Simulation summary

CoIr3(100) surface in I4/mmm, #139, 5.6 Å thin film / PBEsol (remark: doubtful) / net magnetization 0.1 μ_B/atom
AgCl3Co in Cmc21, #36, atomically thin sheet, 1L / EV93 (remark: not the ground state) / net magnetization 0.6 μ_B/atom
CoSe4Ti2 in C2/m, #12 / PBEsol / net magnetization 0.1 μ_B/atom
MnO4Pd in C2/m, #12, atomically thin sheet, 1L / r2SCAN+rVV10 (remark: not the ground state) / net magnetization 0.5 μ_B/atom
CuF4Pb(010) surface in C2/m, #12, 11.5 Å thin film / optPBE-vdW / net magnetization 0.2 μ_B/atom
manganese(II) selenide(11-20) surface in P63/mmc, #194, 5.6 Å thin film / PBEsol (remark: not the ground state) / net magnetization 2.0 μ_B/atom
HoIn3(111) surface in Pm-3m, #221, 5.3 Å thin film / BEEF-vdW / net magnetization 0.8 μ_B/atom
FePd3(11-20) surface in R-3m, #166, 5.4 Å thin film / r2SCAN+rVV10 / net magnetization 1.1 μ_B/atom
BiHfV in I4/mmm, #139 / PBEsol / net magnetization 0.2 μ_B/atom
CoCuPt(110) surface in P4mm, #99, 7.6 Å thin film / PBEsol / net magnetization 0.6 μ_B/atom
elemental iron in Fm-3m, #225 / vdW-DF-C09 (remark: doubtful) / net magnetization 0.2 μ_B/atom [experiment: Fe (Im-3m): saturation moment per atom = 2.22 μB (bulk)]
MnNi5Zn6 in Immm, #71 / HISS / net magnetization 0.3 μ_B/atom
BaCo2F6 in P-31m, #162 / HSE06 / net magnetization 0.7 μ_B/atom
BaMnFeAs2 in I-4m2 / HSE03 / net magnetization 1.4 μ_B/atom
CFe2Sc2Sn2(010) surface in C2/m, #12, 5.1 Å thin film / HSE06 / net magnetization 0.6 μ_B/atom
MoS3SeV in Cm, #8 / PBEsol / net magnetization 0.1 μ_B/atom
Co3Nb2Zn2(10-11) surface in R-3m, #166, 10.7 Å thin film / r2SCAN+rVV10 / net magnetization 0.2 μ_B/atom
Zr2VCu3 in R-3m / LAK / net magnetization 0.2 μ_B/atom
W2TiVO8 in Imm2, (100) surface, 10.1 Å film / AM05 / net magnetization 0.0 μ_B/atom
Ag3MnSe4(100) surface in I-42m, #121, 8.8 Å thin film / HSE06 / net magnetization 0.2 μ_B/atom
Eu3Bi2S4F4 in I4/mmm / rVV10 / net magnetization 1.6 μ_B/atom [experiment: saturation moment per atom = 1.291 μB (polycrystal, saturation value of a Brillouin fit to M(H) at 5 K)]
holmium oxide fluoride in R-3m, #166 / PBEsol / net magnetization 1.3 μ_B/atom
CoNi3Sc4(110) surface in P4/mmm, #123, 11.0 Å thin film / HSE06 / net magnetization 0.1 μ_B/atom
CoFe3Ni6 in P21/m, #11 / r2SCAN+rVV10 / net magnetization 1.5 μ_B/atom
LaCrCl3F3 in Fmm2 / HSE06 / net magnetization 0.4 μ_B/atom
GdGa2 in P6/mmm / PBEsol+SOC / net magnetization 2.4 μ_B/atom
Cd4MnS4Se in I-4, (100) surface, 18.3 Å film / HSE06 / net magnetization 0.5 μ_B/atom
FeCo5 in P4/mmm / PBEsol+SOC / net magnetization 1.7 μ_B/atom
ScCr2Ga4 in I4/mmm, (101) surface, 3.9 Å film / SOGGA / net magnetization 0.0 μ_B/atom
BiGd2O2 in Fmmm, #69 / vdW-DF2 / net magnetization 2.8 μ_B/atom
MgV4S8 in F-43m, (001) surface, 14.6 Å film / LDA / net magnetization 0.2 μ_B/atom
Fe2MnNi2(0001) surface in R-3m, #166, 4.0 Å thin film / r2SCAN+rVV10 / net magnetization 2.4 μ_B/atom